Computed values

| Compound | Symmetry | System | Method | Remark | Result | expt. |
|---|---|---|---|---|---|---|
| Nb7B4C4 | Immm | - | GGA-PBE | - | cell volume per atom 11 Å³/atom | volume = 10.91 Å³/atom (diffraction) |
| Fe<sub>3</sub>Nd<sub>4</sub>O<sub>12</sub> | R-3, rhombohedral | - | r2SCAN+U | 4f moments left out; the magnetic order is undecided | total magnetic moment per atom 0.6 Bohr magnetons per atom | - |
| Zr<sub>2</sub>MnCl<sub>6</sub> | P3m1, trigonal | - | r2SCAN+U | - | heat of formation -1.8 eV per atom | - |
| Bi<sub>2</sub>TeO<sub>6</sub> | P2<sub>1</sub>/c, monoclinic | - | GGA-PBE | - | calculated energy band gap 1.4 eV | - |
| SnMgBaS<sub>4</sub> | I-4, tetragonal | - | GGA-PBE | - | decomposition energy ΔE<sub>d</sub> (compound minus competing phases) 11 meV atom⁻¹ | - |
| Sr2GaSbO6 | P21/m | - | r²SCAN | - | total magnetic moment per atom 0.0 Bohr magnetons per atom | - |
| HfC | P-3m1, trigonal | - | r²SCAN | - | cell volume per atom 13 Å³/atom | - |
| BeY<sub>2</sub>B<sub>2</sub>O<sub>7</sub> | P-42<sub>1</sub>m, tetragonal | - | r²SCAN | - | heat of formation -3.3 eV per atom | - |
| post-aragonite SrCO<sub>3</sub> | Pmmn, orthorhombic | - | HSE | - | calculated energy band gap 6.6 eV | - |
| TiMnH4 | I41/amd | - | GGA-PBEsol | - | theoretical density 4.80 g/cm^3; density of states at the Fermi energy 0.41 per eV per atom | - |
| FeBaSiH<sub>6</sub> | P-6m2, hexagonal | - | r²SCAN | - | cell volume per atom 9 Å³/atom | - |
| NaClO<sub>4</sub>He<sub>4</sub> | Amm2, orthorhombic | - | PBE0 | - | heat of formation -0.3 eV per atom | - |
| SrH2 | P63/mmc | - | r²SCAN | - | cell volume per atom 14 Å³/atom | SrH2 (Pnma): volume = 14.93 Å³/atom (293 K, diffraction) |
| K2AuCrF6 | I4/mmm | - | r2SCAN+U | - | theoretical density 4.44 g/cm^3; decomposition energy ΔE<sub>d</sub> (compound minus competing phases) 157 meV atom⁻¹ | - |
| RuMgLa<sub>2</sub>O<sub>6</sub> | R-3, rhombohedral | - | r²SCAN | - | heat of formation -2.9 eV per atom | - |
| MgCeF<sub>6</sub> | Fm-3m, cubic | - | a fit to the RPA's screening (on r2SCAN's bands) | - | range-separation parameter μ 1.31 Å⁻¹ | - |
| Al<sub>2</sub>Ni<sub>3</sub>La | P6/mmm, hexagonal | - | r²SCAN | - | heat of formation -0.5 eV per atom | - |
| CsRbBe2O3 | C2/m | - | HSE | - | calculated minimum direct energy gap 3.75 eV | - |
| defect chalcopyrite Al<sub>2</sub>HgSe<sub>4</sub> | I-4, tetragonal | - | r²SCAN | - | heat of formation -0.8 eV per atom | - |
| NiAs-type BaO | P63/mmc | - | r²SCAN | - | theoretical density 6.20 g/cm^3; decomposition energy ΔE<sub>d</sub> (compound minus competing phases) 15 meV atom⁻¹; cohesive energy of the solid 5.18 eV per atom | BaO (Fm-3m): cohesive energy = 5.04 eV per atom (with the zero-point motion left in, extrapolated to 0 K, from enthalpies of formation and atomisation); BaO (cubic, Fm-3m): density = 5.992 g/cm³ (single crystal, 298 K) |
| RuUSb | P-62m, hexagonal | - | r²SCAN | the magnetic order is undecided | max. atomic moment 2.19 Bohr magnetons; magnetization 0.41 T; modulus of the electron spin polarization P(E<sub>F</sub>) 70 %; magnetic energy difference ΔE = E<sub>other</sub> − E<sub>FM</sub> (lowest-energy other order) 4 meV per magnetic atom | - |
| LaAcTi2O6 | R32 | - | r²SCAN | - | heat of formation -3.5 eV per atom | - |
| ReVCl<sub>6</sub> | P-31m, trigonal | - | r2SCAN+U | - | cell volume per atom 28 Å³/atom | - |
| ordered Cs<sub>0.2</sub>Rb<sub>0.8</sub>F | P4/m, tetragonal | - | r2SCAN+rVV10 | - | calculated energy band gap 7.2 eV | - |
| MnFeGeO4 | Cmc21 | - | r2SCAN+U | - | heat of formation -1.8 eV per atom | - |
| Rh2O3 | R-3c | no spin | r²SCAN | - | heat of formation -0.9 eV per atom | Rh2O3 (phase not stated): formation enthalpy = -91.5 kcal/mol (298 K) |
| Co<sub>3</sub>FeSc<sub>2</sub> | R-3m, rhombohedral | - | GGA-PBE | - | cell volume per atom 14 Å³/atom | - |
| Sr<sub>3</sub>CsGeCl<sub>3</sub> | Pm-3m, cubic | - | r²SCAN | - | cell volume per atom 33 Å³/atom | - |
| SiHBr<sub>3</sub> | Pnma, orthorhombic | - | r2SCAN+D4 | - | theoretical density 3.03 g/cm^3; decomposition energy ΔE<sub>d</sub> (compound minus competing phases) -6 meV atom⁻¹ | - |
| CuTlPSe<sub>3</sub> | P2<sub>1</sub>/c, monoclinic | - | r²SCAN | - | theoretical density 5.78 g/cm^3; decomposition energy ΔE<sub>d</sub> (compound minus competing phases) -14 meV atom⁻¹; cohesive energy of the solid 3.14 eV per atom | - |
| BiAgCs<sub>2</sub>Cl<sub>6</sub> double perovskite | Fm-3m, cubic | - | r²SCAN | - | theoretical density 4.17 g/cm^3; decomposition energy ΔE<sub>d</sub> (compound minus competing phases) -18 meV atom⁻¹; cohesive energy of the solid 3.02 eV per atom | - |
| NiLi<sub>2</sub>TeO<sub>6</sub> | Fdd2, orthorhombic | - | r2SCAN+U | - | cell volume per atom 10 Å³/atom | - |